Computed values

formula; space group; system; theory; cell volume per atom [Å^3/atom]; measured
CuNiV; Imm2, No. 44; -3% uniaxial strain along [001]; PET-OMat-S (machine-learned potential); 11.6; -
B2 AgMg; Pm-3m, No. 221; -; rVV10; 18.6; volume = 18.00 Å³/atom (diffraction)
wurtzite CuCl; P63mc; +1% uniaxial strain along [1-100]; PET-OMat-S+D3(BJ) (machine-learned potential); 18.8; unstrained CuCl (P63mc): volume = 21.25 Å³/atom (diffraction)
Be3CuO4; Amm2; -; MACE-MPA-0 (machine-learned potential); 8.4; -
NbTi3Si2C2; Pmmm, No. 47; at 16 GPa; DFT (PBEsol); 11.7; -
FeLaSi; P4/nmm, No. 129; -1.5% uniaxial strain along [001]; r2SCAN meta-GGA; 19.9; -
AuSbSSe; R3m, No. 160; at 4 GPa; PBE+D3; 25.5; -
CoFe2K2; Cmce, No. 64; -; DFT (PBE); 24.5; -
GaIn3As4; Pm, No. 6; -; MACE-MPA-0+D3(BJ) (machine-learned potential); 27.3; -
La-123 (La-123); -; -3% biaxial strain in the (001) plane; PET-OMat-S (machine-learned potential); 13.8; -
BiCsO2; C2/c, No. 15; -; MACE-MPA-0 (machine-learned potential); 26.3; -
NiTiSi2; P4/mmm, No. 123; -1.5% biaxial strain in the (001) plane; DFT-LDA; 11.9; -
VTa3; P2/m, No. 10; +0.8% biaxial strain in the (001) plane; DFT (PBEsol); 16.7; -
ε-iron monosilicide; -; +0.5% biaxial strain in the (111) plane; CHGNet 0.3.0 (machine-learned potential); 11.0; -
Pb6S3SeTe2; C2/m, No. 12; -1% biaxial strain in the (100) plane; PET-OMAD-S (machine-learned potential); 28.3; -
titanium(IV) sulfide; P-3m1, No. 164; -; DFT-LDA; 17.2; volume = 19.14 Å³/atom (diffraction)
monoclinic sodium hydroxide; -; -3% uniaxial strain along [100]; DFT (PBE); 11.1; unstrained NaOH (P21/m): volume = 10.98 Å³/atom (diffraction)
Co9NbTaTi; P4mm, No. 99; -; DFT (PBEsol); 11.3; -
TaNbW2; F-43m; -; rev-vdW-DF2; 16.7; -
MgKCsTe2; P-4m2, No. 115; -; PET-OMAD-S (machine-learned potential); 40.7; -
In2SeS; P-6m2, No. 187; -; PET-MAD-S 1.6+D3(BJ) (machine-learned potential); 27.7; -
Cu7Mo3Ti3; R3m, No. 160; -; DFT (PBEsol); 13.1; -
Al7Cu; C2/m, No. 12; -1.2% biaxial strain in the (001) plane; EAM (force field); 14.6; -
Mn2STe; Pm; -; DFT (PBE); 25.3; -